Crystal	Space group	Theory	Result	experiment
BaAg2SnS4	I222	PBE0	energy of formation -0.91 eV per atom	-
B6O	R-3m	vdW-DF3-opt2	isotropic shear modulus 206 GPa; isotropic Young's modulus 477 GPa; isotropic Poisson's ratio 0.155; elastic constant C11 588 GPa; elastic constant C12 127 GPa; elastic constant C13 53.4 GPa	shear modulus 203 GPa (ceramic, 298 K, with <1% boron, extrapolated to zero porosity), Young's modulus 459 GPa (ceramic, 298 K, with <1% B2O3, extrapolated to zero porosity)
BaCuSeF	P4/nmm	SCAN	energy of formation -2.24 eV per atom	-
D03 Fe3Ga	-	r2SCAN0	volume 12.8 Å³ per atom	Fe3Ga (Pm-3m): volume 12.67 Å³/atom (diffraction)